Calculated properties

NpN in Fm-3m | PBEsol | elastic stiffness coefficient c12: 103.8 GPa | elastic stiffness coefficient c44: 61.69 GPa | maximum local spin moment: 2.374 μ_B | Voigt-Reuss-Hill Poisson ratio ν_VRH: 0.309 | longitudinal acoustic velocity (polycrystalline average): 4.589 km/s | transverse acoustic velocity vT in polycrystalline form: 2.411 km/s; vs observed: ordered moment 1.4 μB (for Np)
tetragonal MnAu2 in I4/mmm, No. 139 | r2SCAN | elastic stiffness coefficient c12: 126.0 GPa | elastic stiffness coefficient c13: 116.6 GPa | elastic stiffness coefficient c33: 184.2 GPa | elastic stiffness coefficient c44: 58.10 GPa | maximum local spin moment: 4.223 μ_B | Voigt-Reuss-Hill Poisson ratio ν_VRH: 0.380; vs observed: ordered moment 3.5 μB (for Mn)
MnSn2 in P4/mmm | PBEsol (remark: not the ground state) | elastic stiffness coefficient c12: 38.67 GPa | elastic stiffness coefficient c13: 34.02 GPa | elastic stiffness coefficient c33: 125.4 GPa | elastic stiffness coefficient c44: 15.44 GPa | maximum local spin moment: 2.939 μ_B | Voigt-Reuss-Hill Poisson ratio ν_VRH: 0.321; vs observed: MnSn2 (I4/mcm): ordered moment 2.33 μB (for Mn, neutron diffraction)
cubic RhCoHgAl in F-43m, No. 216, using the RhCoZnAl cell parameters | r2SCAN | elastic stiffness coefficient c12: 312.9 GPa | elastic stiffness coefficient c44: 114.0 GPa | maximum local spin moment: 0.630 μ_B | Voigt-Reuss-Hill Poisson ratio ν_VRH: 0.400 | longitudinal acoustic velocity (polycrystalline average): 5.761 km/s | transverse acoustic velocity vT in polycrystalline form: 2.350 km/s
CrFe2Rh in I4/mmm | PBEsol (remark: doubtful) | elastic stiffness coefficient c12: 74.14 GPa | elastic stiffness coefficient c13: 82.25 GPa | elastic stiffness coefficient c33: 258.1 GPa | elastic stiffness coefficient c44: 150.7 GPa | maximum local spin moment: 2.095 μ_B | Voigt-Reuss-Hill Poisson ratio ν_VRH: 0.151
MnIr2Ga in Fm-3m | PBEsol | elastic stiffness coefficient c12: 222.8 GPa | elastic stiffness coefficient c44: 146.4 GPa | maximum local spin moment: 3.341 μ_B | Voigt-Reuss-Hill Poisson ratio ν_VRH: 0.334 | longitudinal acoustic velocity (polycrystalline average): 4.974 km/s | transverse acoustic velocity vT in polycrystalline form: 2.485 km/s
L12 trinickel aluminide | PBEsol | elastic stiffness coefficient c12: 170.1 GPa | elastic stiffness coefficient c44: 146.3 GPa | maximum local spin moment: 0.252 μ_B | Voigt-Reuss-Hill Poisson ratio ν_VRH: 0.297 | longitudinal acoustic velocity (polycrystalline average): 6.550 km/s | transverse acoustic velocity vT in polycrystalline form: 3.521 km/s; vs observed: C12 148.6 GPa (cubic, single crystal), C44 125 GPa (quoted from Yoo), ordered moment 0.075 μB (cubic Cu3Au type (L1_2), for Ni, magnetisation), Poisson's ratio 0.308 (γ', polycrystalline average)
tetragonal VRuCoIn in P4mm, No. 99 | PBEsol | elastic stiffness coefficient c12: 135.1 GPa | elastic stiffness coefficient c13: 159.8 GPa | elastic stiffness coefficient c33: 229.8 GPa | elastic stiffness coefficient c44: 88.45 GPa | maximum local spin moment: 0.809 μ_B | Voigt-Reuss-Hill Poisson ratio ν_VRH: 0.325
half-Heusler ErNiBi | r2SCAN | elastic stiffness coefficient c12: 40.20 GPa | elastic stiffness coefficient c44: 45.97 GPa | maximum local spin moment: 2.919 μ_B | Voigt-Reuss-Hill Poisson ratio ν_VRH: 0.240 | longitudinal acoustic velocity (polycrystalline average): 3.794 km/s | transverse acoustic velocity vT in polycrystalline form: 2.218 km/s
cubic vanadium dioxide in Fm-3m, No. 225, using the WO2 cell parameters | PBEsol | elastic stiffness coefficient c12: 24.64 GPa | elastic stiffness coefficient c44: 36.03 GPa | maximum local spin moment: 1.164 μ_B | Voigt-Reuss-Hill Poisson ratio ν_VRH: 0.288 | longitudinal acoustic velocity (polycrystalline average): 7.435 km/s | transverse acoustic velocity vT in polycrystalline form: 4.054 km/s
Mn2AlIn in P4/mmm | r2SCAN | elastic stiffness coefficient c12: 37.69 GPa | elastic stiffness coefficient c13: 54.14 GPa | elastic stiffness coefficient c33: 135.4 GPa | elastic stiffness coefficient c44: 72.94 GPa | maximum local spin moment: 3.635 μ_B | Voigt-Reuss-Hill Poisson ratio ν_VRH: 0.220
cubic TiMnCoGa in F-43m, No. 216 | PBEsol | elastic stiffness coefficient c12: 152.1 GPa | elastic stiffness coefficient c44: 121.9 GPa | maximum local spin moment: 0.914 μ_B | magnetocrystalline anisotropy per atom (positive favours an easy axis over an easy plane): 0.000 meV per atom | volumetric magnetocrystalline anisotropy Kmc (positive for easy axis, negative for easy plane): 0.000 MJ/m³ | orbital magnetic moment of the most magnetic element: 0.046 μ_B
tetragonal La2PtAuGa4Al8 in I4/mmm, No. 139 | r2SCAN (remark: doubtful) | elastic stiffness coefficient c12: 65.44 GPa
B2 RhFe, using the RhGa cell parameters | PBEsol | elastic stiffness coefficient c12: 162.4 GPa | elastic stiffness coefficient c44: 109.9 GPa | maximum local spin moment: 3.134 μ_B | Voigt-Reuss-Hill Poisson ratio ν_VRH: 0.324 | longitudinal acoustic velocity (polycrystalline average): 5.509 km/s | transverse acoustic velocity vT in polycrystalline form: 2.813 km/s; vs observed: unstrained RhFe (Pm-3m): ordered moment 3.3 μB (for Fe, neutron diffraction)
cubic NbRuCoGa in F-43m, No. 216 | PBEsol | elastic stiffness coefficient c12: 209.9 GPa | elastic stiffness coefficient c44: 104.4 GPa | maximum local spin moment: 0.816 μ_B | Voigt-Reuss-Hill Poisson ratio ν_VRH: 0.372 | longitudinal acoustic velocity (polycrystalline average): 5.684 km/s | transverse acoustic velocity vT in polycrystalline form: 2.566 km/s
MoMnIrGe in F-43m | r2SCAN (remark: doubtful) | elastic stiffness coefficient c12: 161.8 GPa | elastic stiffness coefficient c44: 112.6 GPa | maximum local spin moment: 3.264 μ_B | Voigt-Reuss-Hill Poisson ratio ν_VRH: 0.303 | longitudinal acoustic velocity (polycrystalline average): 5.286 km/s | transverse acoustic velocity vT in polycrystalline form: 2.812 km/s